{"formula": "Pt3Ta", "sg": "P21/m, monoclinic", "xc": "RPBE", "cell parameter a [Å]": 4.954, "b-axis length [Å]": 5.630, "lattice parameter c [Å]": 9.435, "∠(a, c) [deg]": 100.61}
{"formula": "B11 AuTi", "xc": "r2SCANh", "cell parameter a [Å]": 3.307, "lattice parameter c [Å]": 6.113, "lab value": "a = 3.33 Å (TiCu type (B11), room-temperature phase)"}
{"formula": "RhLa", "sg": "Cmcm, orthorhombic", "xc": "revPBE+D3", "cell parameter a [Å]": 3.916, "b-axis length [Å]": 11.029, "lattice parameter c [Å]": 4.157}
{"formula": "BiTlS2", "sg": "R-3m, rhombohedral", "xc": "HSE06", "cell parameter a [Å]": 4.119, "lattice parameter c [Å]": 22.323, "lab value": "a = 4.104, c = 21.872 Å (295 K, diffraction)"}
{"formula": "Nowotny–Juza ZnLiN", "xc": "rVV10", "cell parameter a [Å]": 4.949, "lab value": "a = 4.877 Å (C1_b, ordered)"}
{"formula": "InSb2Se4Br", "sg": "C2/m, monoclinic", "xc": "revPBE+D3", "cell parameter a [Å]": 20.481, "b-axis length [Å]": 3.986, "lattice parameter c [Å]": 11.707, "∠(a, c) [deg]": 118.09, "lab value": "a = 20.772, b = 4.002, c = 11.939 Å (293 K, X-ray diffraction, on the paper's own axes)"}
{"formula": "PbFCl-type LaOCl", "xc": "r2SCAN+D3", "cell parameter a [Å]": 4.104, "lattice parameter c [Å]": 6.898, "lab value": "a = 4.109, c = 6.865 Å (PbFCl type)"}
{"formula": "zincochromite (Cr2ZnO4)", "xc": "PBE+U", "cell parameter a [Å]": 8.427, "lab value": "a = 8.327 Å (spinel, X-ray diffraction)"}
{"formula": "A15 Mo3Si", "sg": "Pm-3n", "xc": "r2SCAN+D4", "cell parameter a [Å]": 4.873, "lab value": "a = 4.893 Å (Cr3Si type, annealed)"}
{"formula": "In3La", "sg": "Pm-3m, cubic", "xc": "HSE06+D3", "cell parameter a [Å]": 4.666, "lab value": "a = 4.732 Å"}
{"formula": "CdNa2Ge2S6", "sg": "Cc, monoclinic", "xc": "OFR2", "cell parameter a [Å]": 7.244, "b-axis length [Å]": 12.596, "lattice parameter c [Å]": 11.537, "∠(a, c) [deg]": 98.67}
{"formula": "alpha-MnAs", "xc": "OFR2", "cell parameter a [Å]": 3.663, "lattice parameter c [Å]": 5.439, "lab value": "a = 3.71, c = 5.691 Å (NiAs type, 293 K)"}
{"formula": "alpha-KHF2", "sg": "I4/mcm", "xc": "PBE", "cell parameter a [Å]": 5.750, "lattice parameter c [Å]": 6.928, "lab value": "a = 5.681, c = 6.824 Å (tetragonal)"}
{"formula": "Mo3K2O10", "sg": "C2/c, monoclinic", "xc": "HSE06+D3", "cell parameter a [Å]": 13.951, "b-axis length [Å]": 7.844, "lattice parameter c [Å]": 8.747, "∠(a, c) [deg]": 99.42}
{"formula": "β-GaS", "sg": "P63/mmc, hexagonal", "xc": "PBEsol", "cell parameter a [Å]": 3.570, "lab value": "a = 3.585, c = 15.5 Å (hP8)"}
{"formula": "Pt2Tm", "sg": "Fd-3m, cubic", "xc": "vdW-DF-cx", "cell parameter a [Å]": 7.557, "lab value": "a = 7.556 Å (diffraction)"}